* Li3Zn (I4/mmm), on the lattice of Pd3Zn: PBEsol density of states within about 0.2 eV of the Fermi level 0.363 states/eV per atom, mean Fermi velocity 8.562 10⁵ m/s
* LuSi2 (I41/amd): PBEsol resistivity at 300 K 32.9 μΩ cm
* CaMg$_2$CdO$_4$ (No. 65): PBEsol (remark: without LO-TO splitting) top optical phonon 564 cm⁻¹
* zinc-blende indium phosphide (No. 216), +3.6% shear deformation between [110] and [001]: r²SCAN (remark: doubtful) mean lattice thermal conductivity at 300 K 65.08 W/(m K), mean lattice thermal conductivity at 300 K with a single isotope of each element 65.70 W/(m K) [experiment: unstrained InP (zincblende, F-43m): thermal conductivity 68 W/(m K) (298 K)]
* GeSbTe3 (R3m), -1.6% uniaxial strain along [1-100]: HSE06 calculated band gap 0.00 eV
* In$_3$BP$_4$ (No. 115): MACE-MPA-0 (machine-learned potential) shear modulus (Hill average) 27.97 GPa, Young's modulus (Hill average) 74.71 GPa, elastic constant C11 121.3 GPa, elastic constant C12 36.42 GPa, elastic constant C13 66.07 GPa, elastic constant C33 101.9 GPa
* LaYV$_2$O$_8$ (No. 119): vdW-DF-cx (remark: doubtful) hole mass (harmonic mean over directions) 3.972 m_e
* PrSeF (No. 129): PBEsol shear modulus (Hill average) 44.21 GPa, Young's modulus (Hill average) 113.6 GPa, elastic constant C11 140.0 GPa, elastic constant C12 59.30 GPa, elastic constant C13 67.12 GPa, elastic constant C33 124.0 GPa
* bismuth oxyselenide (No. 139), external pressure of 10 GPa: PBEsol (remark: doubtful: two programs disagree under PBEsol) mean lattice thermal conductivity at 300 K 7.426 W/(m K), lattice thermal conductivity across the c axis at 300 K 8.873 W/(m K), lattice thermal conductivity along the c axis at 300 K 4.531 W/(m K), mean lattice thermal conductivity at 300 K with a single isotope of each element 7.565 W/(m K) [experiment: Bi2O2Se (I4/mmm) at ambient pressure: thermal conductivity 1 W/(m K) (polycrystal, 295 K, measured total); Bi2O2Se (I4/mmm) at ambient pressure: thermal conductivity 1.74 W/(m K) (single crystal, in the basal plane, 300 K, frequency-domain thermoreflectance), thermal conductivity 0.92 W/(m K) (single crystal, along c, 300 K, frequency-domain thermoreflectance)]
* MnCo$_2$In (No. 225): HSE06 (remark: doubtful) lowest optical phonon at the zone centre (negative if imaginary) 164.2 cm⁻¹
* Pd$_5$Ge (No. 12): optB88-vdW calculated band gap 0.00 eV
* LiMgPtAs (No. 216): r²SCAN bulk modulus 100 GPa
* Pb$_3$SnSe$_4$ (No. 166), biaxial ε$_∥$ = -3%, (0001) plane: r²SCAN lowest optical phonon at the zone centre (negative if imaginary) -29.53 cm⁻¹
* CaBi$_2$HfO$_6$ (No. 146): MACE-MPA-0 (machine-learned potential) volume 15.4 Å³ per atom
* Ca$_2$Sc$_2$O$_5$ (No. 12): r2SCAN+D3(BJ) mean electron mass 0.87 electron masses
* VFe$_2$Si (No. 225), external pressure of 7.5 GPa: r2SCAN+SOC net moment 0.22 μB per atom
* Hf$_2$Zr$_2$O (No. 164): r²SCAN lattice constant a 3.223 Å, lattice constant c 10.42 Å, density 9.842 g/cm³, mean distance to the nearest neighbour 2.623 Å
* HfZn$_5$ (No. 65): r²SCAN (remark: without LO-TO splitting) top optical phonon 200 cm⁻¹
* V2Ni (P-3m1): PET-OMat-S (machine-learned potential) volume 12.5 Å³ per atom
* ordered Ge$_{0.75}$Si$_{0.25}$ (No. 164): PBEsol (remark: doubtful: two programs disagree under PBEsol) lattice thermal conductivity along the c axis at 300 K 27.13 W/(m K)
* BaSrAuP (No. 216): PBEsol hole mass (harmonic mean over directions) 0.240 m_e, shear modulus (Hill average) 25.54 GPa, Young's modulus (Hill average) 64.89 GPa, elastic constant C11 94.57 GPa, elastic constant C12 23.37 GPa
* K$_2$PtH$_4$ (No. 139): HSE06 volume 18.6 Å³ per atom
* La$_2$NiZn (No. 38): PET-OMat-S (machine-learned potential) lowest optical phonon at the zone centre (negative if imaginary) 53.14 cm⁻¹
* BaGaAs (No. 156): PBEsol volume 27.5 Å³ per atom
* Pb$_2$CdSnTe$_4$ (No. 99), biaxial ε$_∥$ = -1.6%, (110) plane: r²SCAN strain normal to the (110) plane 0.337 %
* TiCuZnGa (No. 47): r²SCAN energy of formation -0.28 eV per atom
* Ba2HgS2Br2 (C2/m): HISS+SOC calculated band gap 4.56 eV
* CaAgGa$_3$ (No. 119): PET-OMat-S (machine-learned potential) (remark: without LO-TO splitting) top optical phonon 227 cm⁻¹
* ordered Co$_5$Si$_{0.5}$Ge$_{0.5}$ (No. 12): MACE-MPA-0 (machine-learned potential) energy of formation -0.10 eV per atom
* ordered Ba$_2$As$_{0.5}$P$_{0.5}$ (No. 123): PBEsol (remark: without LO-TO splitting) top optical phonon 198 cm⁻¹
* cubic perovskite CsCaBr3 (Pm-3m), +1% uniaxial strain along [001], other dimensions held: r²SCAN energy relative to the unstrained cell 0.462 meV/atom, uniaxial stress, positive in tension 0.473 GPa
* ZnCd$_2$Se$_3$ (No. 24): Stillinger-Weber (force field) volume 25.0 Å³ per atom